{"formula": "La₂Mn₂SiO₇", "sg": "P2₁2₁2", "xc": "PBE+U", "volume [Å³ per atom]": 15}
{"formula": "RbSn₂As₃O₁₂", "sg": "R-3", "case": "on the lattice of RbSn2P3O12", "xc": "PBEsol+D3", "hole mass (harmonic mean over directions) [m_e]": 2.677}
{"formula": "GaTeCl", "case": "free-standing 2D crystal", "xc": "DFT-HSE06", "ionization potential [eV]": 7.2}
{"formula": "MgCdCl4", "case": "sheet", "xc": "DFT-HSE06", "electron affinity [eV]": 3.0}
{"formula": "purple plague (AuAl₂)", "sg": "Fm-3m", "xc": "MS2", "energy of formation [eV per atom]": -0.4, "measured": "formation enthalpy = -30.2 kcal/mol (298 K)"}
{"formula": "zinc indium selenide", "sg": "Ama2", "xc": "DFT-PBEsol", "energy of formation [eV per atom]": -0.5}
{"formula": "In₂SbF", "sg": "P-6m2", "case": "at 2 GPa", "xc": "rev-vdW-DF2", "lattice constant a [Å]": 3.252, "lattice constant c [Å]": 20.23, "density [g/cm³]": 6.640, "mean distance to the nearest neighbour [Å]": 2.806, "shortest distance from In to its first shell of neighbours [Å]": 2.406, "longest distance from In to its first shell of neighbours [Å]": 3.263}
{"formula": "VNbO4", "sg": "Cmmm", "xc": "MS2", "density of states within about 0.2 eV of the Fermi level [states/eV per atom]": 0.304, "spin polarisation near the Fermi level [%]": 72.26, "largest spin moment on one atom [μB]": 1.653}
{"formula": "LaCo7O12", "sg": "Im-3", "xc": "PBE+U", "largest spin moment on one atom [μB]": 1.960}
{"formula": "Ni6Al7In2", "sg": "R3", "case": "+2.4% uniaxial strain along [1-100], other dimensions held", "xc": "RPBE", "density of states within about 0.4 eV of the Fermi level [states/eV per atom]": 0.309}
{"formula": "TaVO₅", "sg": "P2/m", "case": "+3% biaxial strain in the (001) plane, other dimensions held", "xc": "PET-MAD-S 1.6 (machine-learned potential)", "remark": "doubtful: it relaxed to a cell whose proportions differ from the given one's by over 8%", "energy relative to the unstrained cell [meV/atom]": 6.436, "mean in-plane stress, positive in tension [GPa]": 2.160}
{"formula": "GaVCGe", "sg": "P3m1", "xc": "DFT-PBEsol", "net moment [μB per atom]": 0.2}
{"formula": "ordered CaCd₀.₅Zn₀.₅O₂", "sg": "Cm", "xc": "DFT-PBE", "calculated band gap [eV]": 1.6}
{"formula": "SnSSe", "sg": "P3m1", "case": "P3m1 order with 40% unlike pairs", "xc": "PBEsol+D3(BJ)", "remark": "doubtful: it includes the strain energy of another functional's geometry", "energy relative to the P3m1 order with 20% unlike pairs [meV/atom]": 1.635}
{"formula": "BiSbSeTe2", "sg": "R3m", "case": "+3.6% biaxial strain in the (0001) plane", "xc": "PBE+D3(BJ)", "lowest optical phonon at the zone centre (negative if imaginary) [cm⁻¹]": 43.40}
{"formula": "ordered Pb₂Mo₀.₅W₀.₅CrO₆", "sg": "I4/mmm", "xc": "MACE-MPA-0 (machine-learned potential)", "remark": "not the ground state", "lowest optical phonon at the zone centre (negative if imaginary) [cm⁻¹]": -129.7}
{"formula": "super-tetragonal bismuth ferrite", "xc": "PBE+U", "largest spin moment on one atom [μB]": 4.092, "measured": "BiFeO3 (rhombohedrally distorted perovskite, R3c): ordered moment = 4.11 μB (single crystal, for Fe)"}
{"formula": "ordered W₀.₂₅Mo₀.₇₅S₂", "sg": "Imm2", "xc": "PET-OMat-S+D3(BJ) (machine-learned potential)", "remark": "without LO-TO splitting", "top optical phonon [cm⁻¹]": 461}
{"formula": "SnGeSe2", "case": "sheet", "xc": "rev-vdW-DF2", "remark": "doubtful", "lattice constant a [Å]": 4.030, "lattice constant b [Å]": 4.464, "longest distance from Sn to its first shell of neighbours [Å]": 2.789}
{"formula": "ordered Si₂.₅Ge₀.₅C₂", "sg": "I-4", "case": "-1% biaxial strain in the (001) plane", "xc": "DFT-PBE", "lowest optical phonon at the zone centre (negative if imaginary) [cm⁻¹]": 219.5}
{"formula": "FeTi2S3Se", "sg": "Cm", "xc": "DFT-PBE", "calculated band gap [eV]": 0.0}
{"formula": "MgLa₆Al", "sg": "P4/mmm", "xc": "r2SCAN+D3(BJ)-ATM", "volume [Å³ per atom]": 32}
{"formula": "ordered PtGe₀.₁₂₅Si₀.₈₇₅", "sg": "Pm", "xc": "DFT-r2SCAN", "density [g/cm³]": 12.43, "mean distance to the nearest neighbour [Å]": 2.423, "lattice constant a [Å]": 5.643, "lattice constant b [Å]": 3.614, "lattice constant c [Å]": 11.98, "β of the conventional cell [°]": 90.05}
{"formula": "KCdI₃", "sg": "Pm-3m", "case": "at 6 GPa", "xc": "CHGNet 0.3.0 (machine-learned potential)", "volume [Å³ per atom]": 35}
{"formula": "cubic strontium fluoride", "sg": "Fm-3m", "xc": "DFT-PBEsol", "lattice constant a [Å]": 5.758, "density [g/cm³]": 4.371, "mean distance to the nearest neighbour [Å]": 2.493, "shortest distance from F to its first shell of neighbours [Å]": 2.493, "longest distance from F to its first shell of neighbours [Å]": 2.493, "measured": "a = 5.8 Å (300 K), density = 4.24 g/cm³ (fluorite)"}
{"formula": "NiFe", "sg": "C2/m", "case": "-1.5% biaxial strain in the (001) plane", "xc": "DFT-PBEsol", "volume [Å³ per atom]": 11, "measured": "unstrained NiFe (P4/mmm): volume = 11.49 Å³/atom (diffraction)"}
{"formula": "sodium ferrite", "sg": "C2/m", "case": "+2% uniaxial strain along [001]", "xc": "DFT-PBEsol", "net moment [μB per atom]": 0.0, "measured": "unstrained NaFeO2 (R-3m): saturation moment per atom = 1.25 μB (in a saturating field, pulsed-field magnetization to 25 T)"}
{"formula": "CdNiO₂", "sg": "Pmmm", "xc": "DFT-PBEsol", "calculated band gap [eV]": 0.0}
{"formula": "PdCoOSe", "sg": "R3m", "xc": "DFT-PBE", "volume [Å³ per atom]": 15}
{"formula": "ordered Hf₀.₂₅Zr₀.₂₅Ti₀.₅S₂", "sg": "P3m1", "case": "+4.5% biaxial strain in the (0001) plane", "xc": "PBE+D3(BJ)", "energy relative to the unstrained cell [meV/atom]": 36.81, "mean in-plane stress, positive in tension [GPa]": 6.383}
{"formula": "ordered Sn₀.₂Ge₀.₈Se₀.₂Te₀.₈", "sg": "Cm", "case": "-1% biaxial strain in the (100) plane", "xc": "r2SCAN+rVV10", "volume [Å³ per atom]": 27}
{"formula": "TiO2", "sg": "P6222", "case": "-2% biaxial strain in the (10-10) plane", "xc": "PET-OMat-S (machine-learned potential)", "volume [Å³ per atom]": 20, "measured": "unstrained TiO2 (P42/mnm): volume = 10.41 Å³/atom (diffraction)"}